Calculated properties

With DFT-PBEsol, we obtain for CdZnHg2STe3 [Amm2] (-2.4% biaxial strain in the (001) plane) an energy relative to the unstrained cell of 5.336 meV/atom and a mean in-plane stress, positive in tension of -1.198 GPa. Calculations on KNa2Ag3SbP [R3m] with PET-OMAD-S (machine-learned potential) yield a formation energy of -0.28 eV/atom. Calculations on orthorhombic La<sub>2</sub>RuP [Amm2, no. 38] with PET-OMAD-S (machine-learned potential) (remark: doubtful: it relaxed to a cell whose proportions differ from the given one's by over 8%) yield a shear modulus (Hill average) of 12.55 GPa, a Young's modulus (Hill average) of 35.36 GPa, a Poisson's ratio (Hill average) of 0.409, a longitudinal speed of sound in a polycrystal of 3.359 km/s, a transverse speed of sound in a polycrystal of 1.317 km/s and an elastic Debye temperature of 155.1 K. Calculations on tetragonal Au<sub>2</sub>CdI<sub>4</sub> [P-42m, no. 111] with rSCAN (remark: doubtful: it includes the strain energy of another functional's geometry) yield a formation energy of -0.39 eV/atom. With r²SCANh, we obtain for langasite-type Ca<sub>3</sub>Al<sub>3</sub>Si<sub>2</sub>NbO<sub>14</sub> a calculated band gap of 5.35 eV. Calculations on Ba2TaNbO6 [Fm-3m] with rMS-RPBEl yield a calculated band gap of 0.00 eV. Calculations on trigonal Hg<sub>2</sub>Cd<sub>2</sub>S<sub>3</sub>Se [P3m1, no. 156] with DFT-PBEsol yield a calculated band gap of 0.00 eV. Calculations on trigonal RbCaSbCl<sub>6</sub> [P312, no. 149] with PET-OMAD-S+D3(BJ) (machine-learned potential) (remark: doubtful: it relaxed to a cell whose proportions differ from the given one's by over 8%) yield a formation energy of -1.76 eV/atom. With r²SCAN+D3(BJ), we obtain for monoclinic Ge<sub>2</sub>STe<sub>3</sub> [Cm, no. 8] a volume of 33.7 Å³/atom. With DFT-PBEsol, we obtain for NbAuAl2 [P4/mmm] a formation energy of -0.45 eV/atom. Calculations on beta-gallium(II) sulfide [P6<sub>3</sub>/mmc, no. 194] (+1.2% shear strain between [1-100] and [0001]) with PET-MAD-S 1.6+D3(BJ) (machine-learned potential) (remark: without LO-TO splitting) yield a highest zone-center phonon of 365 cm-1. In experiments on unstrained GaS (β, P63/mmc), the highest zone-centre phonon is 360.7 cm⁻¹ (293 K, A1g, Raman-active modes, Raman scattering). Calculations on K2NiF4-type Ca2SiO4 [I4/mmm] with PET-OMat-S (machine-learned potential) yield a volume of 10.9 Å³/atom. In the lab, Ca2SiO4 (P21/c) shows a volume of 12.38 Å³/atom (diffraction).